In2ZnO4 (No. 62), -1.2% uniaxial strain along [100] by PBEsol → theoretical smallest direct gap 0.789 eV
ordered Sn0.375Si0.125Ge0.5 (No. 8), -1% biaxial strain in the (001) plane by WC → E_strain 1.760 meV atom⁻¹, ⟨σ∥⟩ (tension positive) -1.039 GPa
LaNi2Si (R-3m), +2.25% shear strain between [0001] and [11-20] by CHGNet 0.3.0 (machine-learned potential) → E_strain 0.231 meV atom⁻¹, stress in shear 0.201 GPa
14H-SiC, +1.5% biaxial strain in the (10-10) plane by r2SCAN → ⟨σ∥⟩ (tension positive) 8.210 GPa
alpha-GaPO4, +3% shear strain between [1-100] and [0001] by r²SCANh → theoretical smallest direct gap 6.147 eV [measured: unstrained GaPO4 (P3121): band gap = 7.1 eV]
Al2GaBAs4 (No. 8) by HSE06@PBE → theoretical smallest direct gap 1.234 eV
HfZrO4 (P21/m), -1.5% biaxial strain in the (010) plane by PBE → maximum first-shell Hf–neighbour separation r_max 2.081 Å, (010) out-of-plane strain 1.203 %
MoSTe, sheet by PBE (remark: doubtful) → CBM depth below vacuum 3.39 eV
ordered SnS1.25Se0.75 (No. 156) by PET-OMat-S+D3(BJ) (machine-learned potential) → volume 23.8 Å^3/atom
ordered TiTe0.25S0.75 (No. 187), +1.5% shear strain between [1-100] and [11-20] by GFN1-xTB (tight binding) → density of electronic states g(E) within roughly 0.2 eV on either side of the Fermi level 4.507 states/eV per atom
famatinite Ga0.75Al0.25As, +2% uniaxial strain along [100] by PBEsol → electron band mass 0.04 m₀
GeSSe, sheet by PET-OMat-S (machine-learned potential) → lowest Γ-point phonon frequency excluding acoustic modes (imaginary reported as negative) 126.8 cm⁻¹